1. KTaO3 (Pnma): GLLB-SC calculated band gap 4.30 eV [observed: KTaO3 (Pm-3m): band gap 3.55 eV (295 K, spectroscopic ellipsometry)]
2. niobia (Nb₂O₅) (Pmm2), (010) biaxial strain, ε = -1%: DFT (PBEsol) mean electron effective mass 0.54 electron masses [observed: unstrained Nb2O5 (phase not stated): electron mass 3 m_e (density-of-states)]
3. Ba₂TiSnO₆ (P4/mmm), (001) biaxial strain, ε = +1.5%: RPBE calculated smallest direct gap 2.476 eV
4. ordered Ga₀.₇₅In₀.₂₅Sb (P-43m): PET-OMAD-S (machine-learned potential) shear modulus (Hill average) 24.85 GPa, Young's modulus (Hill average) 63.50 GPa, elastic constant C11 69.32 GPa, elastic constant C12 36.75 GPa, elastic constant C44 32.99 GPa, Poisson's ratio (Hill average) 0.278
5. PbHg2ZnTe4 (Pmm2), +1% biaxial strain in the (001) plane: DFT (PBEsol) longest distance from Hg to its first shell of neighbours 2.948 Å, strain normal to the (001) plane -1.623 %
6. WVS4 (P-6m2), +0.5% uniaxial strain along [1-100]: PBE+D3(BJ) lattice constant a 3.157 Å, lattice constant c 11.84 Å, density 5.915 g/cm³, mean distance to the nearest neighbour 2.374 Å, shortest distance from S to its first shell of neighbours 2.343 Å, longest distance from S to its first shell of neighbours 2.408 Å
7. TiTaSiGe (Pmmn), (100) biaxial strain, ε = -1.2%: revPBE density of states within about 0.2 eV of the Fermi level 0.468 states/eV per atom
8. Cs₃Bi₂ (C2/c), -1% [100] uniaxial strain: DFT (PBEsol) longest distance from Bi to its first shell of neighbours 2.939 Å, mean transverse strain 0.312 %
9. ordered In₀.₇₅Ga₀.₂₅P₀.₂₅Sb₀.₇₅ (Pmm2): DFT (PBEsol) density 5.493 g/cm³, mean distance to the nearest neighbour 2.671 Å, lattice constant a 4.419 Å, lattice constant b 4.420 Å, lattice constant c 12.54 Å, mean distance from the P site to its 4 nearest neighbours 2.605 Å
10. Al₃Ag (Pm-3m), in the unit cell of Pt₃Ag: DFT (PBE) density of states within about 0.2 eV of the Fermi level 0.335 states/eV per atom, mean Fermi velocity 12.99 10⁵ m/s, shear modulus (Hill average) 29.47 GPa, Young's modulus (Hill average) 80.78 GPa, elastic constant C11 171.8 GPa, elastic constant C12 70.22 GPa
11. TiNbO₄ (I-4m2): DFT (PBE) density of states within about 0.2 eV of the Fermi level 0.584 states/eV per atom, spin polarisation near the Fermi level 71.87 %, largest spin moment on one atom 0.356 μB, energy relative to the Pmn21 structure 9.65 meV/atom
12. Mg₃CdZn₂O₆ (Cm), (001) biaxial strain, ε = -2%: DFT (PBEsol) (remark: doubtful) hole mass (harmonic mean over directions) 0.977 m_e
13. InAl2As3 (P3m1), +1.6% uniaxial strain along [0001]: DFT (PBEsol) energy relative to the unstrained cell 2.168 meV/atom, uniaxial stress, positive in tension 1.782 GPa
14. Ag2InGe (Fm-3m): PET-OMat-S (machine-learned potential) elastic constant C11 49.53 GPa, elastic constant C12 68.81 GPa, elastic constant C44 7.08 GPa
15. PbSi5 (P3m1): MACE-MPA-0 (machine-learned potential) formation energy 0.22 eV per atom
16. alpha-germanium(II) sulfide, +1% [010] uniaxial strain: GW (G0W0@PBE) calculated smallest direct gap 1.588 eV [observed: unstrained GeS (Pnma): smallest direct gap 1.7 eV (single crystal, 20 K, photoreflectance)]